First-principles data

hybrid DFT (HSE06) run on In3AlP4 (space group I-42m) finished: calculated minimum direct band gap = 1.99 eV; vs measured: In3AlP4 (alloy, P63mc): band gap = 2.05 eV (nanostructure, 300 K, cathodoluminescence)
hybrid DFT (HSE06) run on Ga2SiTe (space group I-42d) finished: calculated minimum direct band gap = 1.59 eV, ρ = 4.71 g/cm^3, decomposition energy ΔEd (compound minus competing phases) = 28 meV/atom
HSE06+D3 run on In2SeSn (space group I-42d) finished: calculated minimum direct band gap = 0.30 eV, ρ = 5.62 g/cm^3, decomposition energy ΔEd (compound minus competing phases) = 91 meV/atom
HSEsol run on Cd2SeTe3Zn2 (space group C2) finished: calculated minimum direct band gap = 1.69 eV, calculated band gap including spin-orbit coupling = 1.44 eV, ρ = 5.81 g/cm^3, decomposition energy ΔEd (compound minus competing phases) = 25 meV/atom
hybrid DFT (HSE06) run on Te3Y2 (space group Fddd) finished: calculated minimum direct band gap = 1.22 eV, calculated band gap including spin-orbit coupling = 0.89 eV
hybrid DFT (HSE06) run on Ca2O4Ti (space group P4_122) finished: calculated minimum direct band gap = 4.93 eV
hybrid DFT (HSE06) run on rhombohedral PbNb2O6 (space group R3m) finished: calculated minimum direct band gap = 4.15 eV, calculated band gap including spin-orbit coupling = 4.07 eV, ρ = 6.49 g/cm^3, decomposition energy ΔEd (compound minus competing phases) = -7 meV/atom; vs measured: density = 6.48 g/cm³ (changbaiite)
hybrid DFT (HSE06) run on AsSe2Te (space group P1) finished: calculated minimum direct band gap = 1.15 eV
hybrid DFT (HSE06) run on mullite-type Bi2Ga4O9 finished: calculated minimum direct band gap = 4.28 eV; vs measured: band gap = 2.75 eV (powder)
hybrid DFT (HSE06) run on O12Sb5Y3 (space group I-43m) finished: calculated minimum direct band gap = 4.26 eV, calculated band gap including spin-orbit coupling = 4.23 eV
hybrid DFT (HSE06) run on Mg2SnSiAs4 (space group I-4) finished: calculated minimum direct band gap = 1.90 eV
hybrid DFT (HSE06) run on GdO4V2 (space group Pnma) finished: calculated minimum direct band gap = 1.66 eV, ρ = 6.96 g/cm^3, decomposition energy ΔEd (compound minus competing phases) = 56 meV/atom